Calculated properties

compound	symmetry	system	method	remark	result	experiment
cubic ordered Al0.75In0.25Sb	No. 221	-	DFT (PBE)	doubtful: it includes the strain energy of another functional's geometry	ΔH_mix relative to InSb (Fm-3m) and AlSb (Fm-3m) 29.69 meV atom⁻¹	-
fluorite-type CoSi2	-	In substituting for Si, sublattice concentration 1/16	r²SCAN+rVV10+SOC	-	density of electronic states g(E) within roughly 0.4 eV on either side of the Fermi level 0.370 states/eV per atom	-
LaGa2	-	(10-11)-cut slab, ~9 Å thick, outermost Ga replaced by Pd	DFT (PBEsol)	-	density of electronic states g(E) within roughly 0.2 eV on either side of the Fermi level 0.874 states/eV per atom	-
B2 RuAl	No. 221	-	DFT (PBE)	-	density of electronic states g(E) within roughly 0.4 eV on either side of the Fermi level 0.738 states/eV per atom	-
tetragonal ordered BaHf0.5Zr0.5O3	No. 123	Nb substituting for Hf, sublattice concentration 1/4	r²SCAN+rVV10	doubtful: the moment doesn't fit the electron count, so bands are partly filled on this k-mesh	total spin magnetic moment of the cell 0.645 Bohr magnetons; largest atomic spin magnetic moment 0.227 Bohr magnetons	-
NiAs-type PtBi	No. 194	-	DFT (PBEsol)	-	⟨v_F⟩ 8.746 10⁵ m/s	-
hexagonal Ti2AlN	No. 194	-	DFT-LDA	-	density of electronic states g(E) within roughly 0.4 eV on either side of the Fermi level 0.451 states/eV per atom	-
(11-20) trigonal ordered Mg0.5Cd0.5Se surface	No. 156	film 6.5 angstroms in thickness	DFT (PBE)	-	ionization potential (IP) 5.97 eV	-
monoclinic ordered WS1.5Se0.5	No. 8	P substituting for S (site 3 of 3), sublattice concentration 1/18	r²SCAN+D3(BJ)	-	lattice parameter a 12.53 Å; b lattice parameter 3.214 Å; lattice parameter c 5.561 Å; average bond length at the dopant site (3 nearest neighbors) 2.416 Å; change in average atomic volume -0.787 %	-
trigonal NaCu4SO3	No. 156	-	DFT (PBEsol)	-	enthalpy of formation -0.49 eV per atom	-
(11-20) AlB2-type CaGa2 surface	No. 191	film 6.5 angstroms in thickness	DFT (PBE)	-	surface energy per unit area 0.94 J m⁻²	-
1T-HfSe2	-	Sb substituting for Se, sublattice concentration 1/18	MACE-MPA-0+D3(BJ) (machine-learned potential)	-	energy of substitution 2.29 eV	-
InAlSe3	R3c	(11-20) surface, 6.6 Å film	HSE06@PBE	-	calculated E_g^dir 1.543 eV	-
(100) tetragonal Ta2Se surface	No. 129	film 5.0 angstroms in thickness	RPBE	-	density of electronic states g(E) within roughly 0.2 eV on either side of the Fermi level 0.641 states/eV per atom	-
(10-10) δ2-MoN surface	-	film 5.0 angstroms in thickness	DFT-LDA	-	WF 5.28 eV	MoN (phase not stated): work function 5.33 eV (capacitor top electrode material)
CuInSSe	Cc	-	PET-OMat-S (machine-learned potential)	-	enthalpy of formation -0.46 eV per atom	-
(010) orthorhombic ordered Ge0.5Sn0.5O2 surface	No. 65	film 9.8 angstroms in thickness	DFT (PBE)	doubtful: it includes the strain energy of another functional's geometry	surface energy per unit area 1.03 J m⁻²	-
A15 Nb3Pt	Pm-3n	neutral H interstitial, 32-atom cell, Pt-rich	PET-OMat-S (machine-learned potential)	-	formation enthalpy 0.24 eV	-
monoclinic ordered HfSnS1.5Se2.5	No. 6	Bi substituting for Se (site 2 of 5), sublattice concentration 1/10	r2SCAN meta-GGA	doubtful: it includes the strain energy of another functional's geometry	energy of substitution 1.45 eV	-
C15 LaRu2	-	Cu substituting for Ru, sublattice concentration 1/16	DFT (PBE)	-	lattice parameter a 7.705 Å; average bond length at the dopant site (6 nearest neighbors) 2.736 Å; change in average atomic volume -0.406 %	-
monoclinic ordered Ga0.5Al0.5N	No. 8	neutral Ga vacancy (site 2 of 3), 36 atoms/cell	DFT (PBEsol)	-	total spin magnetic moment of the cell 3 Bohr magnetons; largest atomic spin magnetic moment 0.415 Bohr magnetons	-
hexagonal TaN	No. 194	-	DFT (PBE)	-	density of electronic states g(E) within roughly 0.4 eV on either side of the Fermi level 0.159 states/eV per atom	-
Cd2HgSeTe2	P3m1	(11-20) surface, 6.8 Å film	DFT (PBEsol)	-	ionization potential (IP) 5.26 eV	-
CdI2-type GeI2	P-3m1	sheet, 1 layer	rev-vdW-DF2	-	calculated band-gap energy 2.13 eV	bulk GeI2 (P-3m1): band gap 2.59 eV (optical measurement)